Computed values

NbRh₉Ta₂ (space group P4/mmm) | r²SCAN | Ta 5d electron count per atom (filled states): 3.7 | occupied Ta 5d band center relative to the Fermi level: -3.37 eV | Nb 4d electron count per atom (filled states): 4.0 | occupied Nb 4d band center relative to the Fermi level: -3.24 eV | Rh 4d electron count per atom (filled states): 8.2 | occupied Rh 4d band center relative to the Fermi level: -3.07 eV
MgPd₄Sc₅ (space group P4/mmm) | r²SCAN | Sc 3d electron count per atom (filled states): 1.8 | occupied Sc 3d band center relative to the Fermi level: -2.13 eV | Pd 4d electron count per atom (filled states): 9.3 | occupied Pd 4d band center relative to the Fermi level: -3.71 eV
NaNpF5 (space group C2/c) | r²SCAN | ΔHf: -3.66 eV atom⁻¹
HfTi2 (space group P6/mmm) | r²SCAN (remark: metallic, and in good metals electrons carry most of the heat) | electronic thermal conductivity LσT at 300 K (Wiedemann–Franz): 13 W/m·K | bulk-to-shear modulus ratio: 1.62 | speed of longitudinal sound waves: 4.91 km s⁻¹ | transverse acoustic velocity: 2.85 km s⁻¹ | average sound velocity: 3.17 km s⁻¹ | θ_Debye: 352 K | minimum lattice thermal conductivity: 0.83 W/m·K
CoPd₂Pt (space group P4mm) | r²SCAN | d ln μ/d ln V of the magnetic moment μ: -0.13 | K: 195 GPa
Al₄Ni₁₃O₂₈Sb₂Si₂ (space group C2/m) | r2SCAN+U | electron effective mass at 2° from the a axis: 1.7 m₀ | effective electron mass at 2° to the ab-plane normal: 4.6 m₀ | effective mass of electrons along the crystallographic b axis: 6.8 m₀
O₈P₂RbV (space group P2₁/c) | r²SCAN | bandgap (r2SCAN, SOC not included): 2.20 eV
MgRu₅Ti₄ (space group P4/mmm) | r²SCAN | Ti 3d PDOS at EF (states/eV/Ti atom): 0.35 | Ru 4d PDOS at EF (states/eV/Ru atom): 0.32
PoRb₃Se₃Ta (space group R3m) | r2SCAN+rVV10 | hole effective mass in the ab plane: 3.3 m₀ | mh* along c: 1.6 m₀
Ag₂AuBa₄ (space group C2/m) | r²SCAN | Ba 5p electron count per atom (filled states): 6.0 | occupied Ba 5p band center relative to the Fermi level: -14.55 eV | Ag 4d electron count per atom (filled states): 9.9 | occupied Ag 4d band center relative to the Fermi level: -4.93 eV | Au 5d electron count per atom (filled states): 9.8 | occupied Au 5d band center relative to the Fermi level: -4.83 eV
Pu₂Rb₂Se₆Zr (space group C2/m) | r2SCAN+rVV10 | Zr quadrupolar coupling constant CQ (absolute value): 3.29 MHz | maximum zirconium nuclear quadrupole resonance (NQR) frequency: 0.963 MHz
Fe₄Mo₆O₂₄Zn₃ (space group P1̄) | r2SCAN+U | distance between the nearest molybdenum and oxygen atoms: 1.74 Å | distance between the nearest zinc and oxygen atoms: 1.95 Å | distance between the nearest iron and oxygen atoms: 1.99 Å
La5PTe4 (space group I4/mmm) | r2SCAN+rVV10 | bare plasma frequency ωpl: 3.73 eV | Fermi-surface rms average of vF: 5.76 ×10⁵ m/s | product of electrical resistivity ρ and carrier mean free path λ: 21.3 ×10⁻¹⁶ Ω m² | smallest principal plasma frequency: 2.74 eV | maximum Drude plasma frequency: 4.13 eV | resistivity–mean free path product along the best axis: 17.5 ×10⁻¹⁶ Ω m²
Cs₂F₆KZr (space group R3̄) | r²SCAN | cell volume per atom: 20.3 A^3/atom
NO₂Sc₆ (space group R3̄) | r²SCAN | mean Bader charge on scandium atoms: 0.91 e | mean Bader charge on oxygen atoms: -1.57 e | mean Bader charge on nitrogen atoms: -2.13 e
BaCu₄Se₄ (space group I4/m) | HSE06 | calculated VBM–CBM gap: 0.00 eV
HfMg₂Rh₃ (space group P3̄m1) | r²SCAN | density of states at the Fermi level with spin-orbit coupling: 0.28 per eV per atom | spin-orbit-corrected cohesive energy E_coh: 5.00 eV atom⁻¹
GeHfSe (space group P4/nmm) | r²SCAN | mean Bader charge on hafnium atoms: 1.79 e | mean Bader charge on germanium atoms: -0.66 e | mean Bader charge on selenium atoms: -1.13 e
CuGa₃Ti₂ (space group Cm) | r²SCAN | interband contribution to ε2 at 3 eV: 15 | interband contribution to ε2 at 5 eV: 19
LiN₄Sr₂Tc (space group P2₁/m) | r²SCAN | cell volume per atom: 14.7 A^3/atom
AsBiSr₃ (space group P2₁/c) | r2SCAN with spin–orbit coupling | spin-orbit-induced spin splitting in the valence band: 0.00 meV | spin-splitting coefficient αVB: 0.00 eV Å | magnitude of the conduction-band spin splitting: 0.00 meV | spin-splitting coefficient αCB: 0.00 eV Å
CaK₂NpSe₄ (space group P2/m) | HSE06 | calculated VBM–CBM gap: 1.95 eV
Bi₃GePt₂ (space group Pm) | r2SCAN+rVV10 | mean Bader atomic volume of platinum: 23.7 Å3 | mean Bader atomic volume of germanium: 18.8 Å3 | mean Bader atomic volume of bismuth: 26.4 Å3
KNaFe2Br8 (space group P-3) | r2SCAN+U+rVV10 | site-averaged Fe spin moment (incl. induced contributions): 5 μ_B
tungstenite (tungsten(IV) sulfide) (space group P6₃/mmc) | r2SCAN+rVV10 | energy offset between the first and second valence bands: 0.67 eV
ZrCuSiAs-type AsLaOZn | GW (G0W0 from r2SCAN) | calculated smallest valence-to-conduction band separation at the same k-point: 1.61 eV | quasiparticle renormalization factor Z at the VBM: 0.78 | quasiparticle residue at the bottom of the conduction band: 0.80 | calculated band-gap energy (incl. SOC): 1.51 eV | calculated lowest direct energy gap with spin–orbit effects: 1.51 eV [expt.: band gap 1.5 eV (tetragonal ZrCuSiAs-type, quoted from earlier work)]
Sc2SbSe (space group P-6m2) | r²SCAN | distance between the nearest scandium and selenium atoms: 2.83 Å | distance between the nearest scandium and antimony atoms: 2.89 Å
Ba₂GaZn₃ (space group Fmmm) | r²SCAN | elastic constant C11: 49.3 GPa | elastic constant C12: 29.6 GPa | elastic constant C13: 21.8 GPa | elastic constant C22: 32.3 GPa | elastic constant C23: 33.2 GPa | elastic constant C33: 50.7 GPa
Rb₂Na₂CmO₄ (space group C2/m) | r²SCAN | density of states effective mass for electrons: 8.4 m₀ | Nc at 300 K: 6.1e+20 cm⁻³ | energy offset of the next same-spin conduction band: 1.30 eV | hole effective mass mh*: 6.7 m₀ | mh* (DOS): 14 m₀ | Nv at 300 K: 1.3e+21 cm⁻³
Er₂Na₃SmTe₆ (space group C2/m) | HSE06 (remark: 4f levels left out) | calculated smallest valence-to-conduction band separation at the same k-point: 2.44 eV | calculated band-gap energy (incl. SOC): 1.46 eV | calculated lowest direct energy gap with spin–orbit effects: 2.30 eV
HfZn₁₇Zr (space group R3m) | r²SCAN | bare plasma frequency ωpl: 3.90 eV | Fermi-surface rms average of vF: 6.38 ×10⁵ m/s | product of electrical resistivity ρ and carrier mean free path λ: 22.2 ×10⁻¹⁶ Ω m² | smallest principal plasma frequency: 3.67 eV | maximum Drude plasma frequency: 4.33 eV | resistivity–mean free path product along the best axis: 19.3 ×10⁻¹⁶ Ω m²
Ag₂DyTbTe₄ (space group Cmm2) | r2SCAN+rVV10 shifted to the HSE06 gap (remark: 4f levels left out) | calculated E_onset − Eg: 0.48 eV | direct absorption onset at α = 10 μm⁻¹: 2.53 eV | direct optical absorption coefficient α at λ = 589 nm: 2.9 per μm | ideal solar cell efficiency η (thickness L = 0.5 μm, direct absorption): 19.7 %